## HfSnS2Se2 in P3m1, -1.5% uniaxial strain along [11-20]
r2SCAN+D3(BJ) results
total energy per atom referenced to zero strain: 2.155 meV atom⁻¹
uniaxial stress (+ tensile, − compressive): -1.909 GPa

## TaAl5 in R-3c, +2.25% uniaxial strain along [0001]
PET-OMat-S (machine-learned potential) results
mean atomic volume: 16.5 Å³/atom

## ordered Ta0.5Nb0.5P in Imm2, no. 44, (010) plane strained biaxially by +0.5%
GGA-PBEsol results
theoretical band-gap energy: 0.00 eV

## WVP2Cl2 in P-6m2, no. 187
GGA-PBEsol results
density of states within about 0.2 eV of the Fermi energy: 0.730 states/eV per atom

## Mo2F5 in C2/c, no. 15
LDA results
E_form: -1.93 eV per atom

## RuCo2Al in Fm-3m, no. 225
LDA results
density of states within about 0.2 eV of the Fermi energy: 0.971 states/eV per atom
average Fermi velocity: 2.226 10⁵ m/s
spin polarization P close to the Fermi level: -36.06 %
largest local spin magnetic moment μ_spin: 1.391 μB

## AgBi2 in Cmcm
r²SCAN results
remark: doubtful
DOS at EF: 0.408 states/eV per atom

## Ca3WO6 in R-3, no. 148, (0001) plane strained biaxially by +2%
GGA-PBEsol results
mean atomic volume: 13.9 Å³/atom
experiment: unstrained Ca3WO6 (P21/c): volume 12.91 Å³/atom (diffraction)